Calculated properties

Within r2SCAN, with independent particles, PtInGe (P4/nmm) is found to have a film's extinction coefficient k at 365 nm of 2.44 and a film's refractive index n at 365 nm of 2.05.

Fe5Ni2 (I4/mmm) was studied in r2SCAN, where its volume equals 11.5 Å³ per atom.

Within r2SCAN+rVV10, Bi₄Sb₃Te (Pm) is found to have a plasma frequency along a of 4.29 eV, a plasma frequency along b of 4.74 eV, a plasma frequency along c of 5.96 eV and a highest plasma frequency of any direction of 6.05 eV.

Within G0W0 from r2SCAN (with r2SCAN's spin-orbit coupling added), Ca₂Nb₂O₇ (C2/m) is found to have a calculated least direct gap by G0W0 with spin-orbit coupling of 6.65 eV and a calculated excess of the least direct gap over the band gap by G0W0 with spin-orbit coupling of 0.09 eV.

Within HSE06, with r2SCAN's spin-orbit correction, Cs₃Na₂Cl₅ (Immm) is found to have a calculated band gap in the photodiode of 6.00 eV.

Within r2SCAN, a (101)-oriented PbO₂ surface (Pnma) is found to have an ionization energy of 8.07 eV.

When SnO (P4/nmm) is measured, the volume is 17.48 Å³/atom (diffraction). Within r2SCAN+rVV10, SnO (Cmcm) is found to have a volume of 18.0 Å³ per atom.

Zn₈Te₇Se (P4̄2m) was studied in r2SCAN+rVV10, where its density equals 5.66 g/cm³, its energy above competing phases equals 8 meV/atom and its cohesive energy equals 2.65 eV/atom.

Within r2SCAN, Ti5P3 (Pnma) is found to have a root-mean-square Fermi velocity of 1.88 10⁵ m/s, a plasma frequency along a of 1.66 eV, a plasma frequency along b of 1.98 eV and a plasma frequency along c of 1.93 eV.

Within AMSET without the carriers' screening of phonons (r2SCAN's bands fitted to HSE06's, with spin-orbit coupling), Mg₅SeS₄ (I4/mmm) is found to have a share of polar phonons in the pure crystal's scattering of electrons at 600 K of 99 %, a ratio of the best axis's peak power factor with electrons at 600 K by AMSET to the worst axis's at that doping of 1.8, a peak power factor with electrons at 600 K by AMSET along the best axis of 7.0 μW/(cm K²), a conductivity with 10¹⁹ electrons per cm³ at 600 K by AMSET of 30 S/cm and a mobility with 10¹⁹ electrons per cm³ at 600 K by AMSET of 19 cm²/(V s).

The (11-20) surface of Hg2TeS (R3m) was studied in r2SCAN+rVV10, where its surface energy equals 0.18 J/m².

vacancy-ordered double perovskite Cs₂WCl₆ was studied in time-dependent LDA, where its main peak of electron energy loss by TDDFT equals 22.8 eV.

Experimentally, BiTaO4 (P-1) has a band gap of 3.06 eV (powder, UV-vis diffuse reflectance). β-BiTaO₄ was studied in HSE06, where its calculated band gap equals 4.20 eV.

Within DD-r2SCANH with spin-orbit coupling, CuTaO3 (R-3c) is found to have an excess of the least direct gap over the band gap by DD-r2SCANH of 0.02 eV.

Within r2SCAN, a (130)-oriented Ca₂Ni₇P₄ surface (Pmn2₁) (spin polarisation off) is found to have a surface energy of 1.27 J/m².

Within r2SCAN+rVV10, KGa₃ (I4̄m2) is found to have a shear modulus of 26 GPa and a Young's modulus of 65 GPa.

AcH₂ (Fm3̄m) was studied in derived from Eliashberg theory (on r2SCAN's linear response, with PBEsol's spin-orbit correction), where its depairing current density without defects equals 0.00 MA/cm².

a (112)-oriented ZrCuSn₂ surface (P4/nmm) was studied in r2SCAN, where its work function equals 4.40 eV.

a (012)-oriented Sr₆Nb₂O₁₁ surface (P1) was studied in r2SCAN+rVV10, where its surface energy equals 1.19 J/m².

Y3CuO (Cmcm) was studied in r2SCAN, where its width of the hyperbolic range of photon energy equals 0.00 eV, its chroma C* equals 16, its lightness L* equals 77.4, its redness a* equals -1, its yellowness b* equals 16 and its least plasma energy over polarisations equals 1.71 eV.

Within r2SCAN+rVV10, Bi₂InS₄ (R3̄m) is found to have a density of 6.26 g/cm³, an energy above competing phases of 125 meV/atom, a cohesive energy of 3.29 eV/atom and a states at Fermi level of 0.67 per eV per atom.

Within Meep, on r2SCAN, Y₂Co₃Ru (R3̄m) is found to have a wire-grid extinction ratio at 193 nm of 12.4 dB and a wire-grid transmittance at 193 nm of 27 %.

Föppl-structure Li₂O₂ was studied in Boltzmann equation in r2SCAN, where its share of the lattice thermal conductivity that is tunnelling between modes at 300 K by the Boltzmann equation in r2SCAN equals 8.05 %, its ratio of the best direction's lattice thermal conductivity to the worst's at 300 K by the Boltzmann equation in r2SCAN equals 1.29, its lattice thermal conductivity in its worst direction at 300 K by the Boltzmann equation in r2SCAN equals 5.67 W/(m K), its mean width of the phonons, as a share of their frequency, at 300 K by the Boltzmann equation in r2SCAN equals 3.98 % and its mean lattice thermal conductivity in r2SCAN at 300 K equals 6.77 W/(m K).

Within r2SCAN, Hf₂NbIn (P4/mmm) is found to have a calculated band gap of 0.00 eV.

alpha-Cu₃V₂O₈ (P1̄) was studied in harmonic phonons in HSE06 (with PBEsol+U's Born charges), where its mean phonon frequency by HSE06 equals 392 cm⁻¹, its zero-point energy by HSE06 equals 72.9 meV per atom, its lowest phonon among the waves that double the cell (negative if imaginary) by HSE06 equals 29 cm⁻¹, its top of the phonon spectrum by HSE06 equals 1012 cm⁻¹, its mean force constant of O by HSE06 equals 263 N/m and its mean frequency of O's phonons by HSE06 equals 457 cm⁻¹.

Within r2SCAN, a (101̄2)-oriented Sr₃CrS₅ surface (P6₃/mcm) is found to have a surface energy of 0.64 J/m².

a (011)-oriented Hf₃SiC surface (Cmcm) was studied in r2SCAN, where its surface energy equals 2.21 J/m².

Within r2SCAN, Y₃Zr₂N₄ (C2/m) is found to have a volume of 15.3 Å³ per atom.

a (112̄0)-oriented Zr₆NiBi₂ surface (P6̄2m) (spin polarisation off) was studied in r2SCAN, where its surface energy equals 1.42 J/m².

BaLa₃Se₄ (P6₃/mmc) was studied in r2SCAN+rVV10, where its density equals 6.07 g/cm³, its energy above competing phases equals 25 meV/atom, its cohesive energy equals 5.48 eV/atom and its states at Fermi level equals 0.54 per eV per atom.

Ba₄Sn₂Bi₅ (P2/m) was studied in r2SCAN+rVV10, where its volume equals 37.5 Å³ per atom.

Cd5Te4S (P3m1) was studied in HSE06 with spin-orbit coupling where it matters, at 300 K, where its density-of-states mass of the holes in HSE06 equals 0.38 mₑ.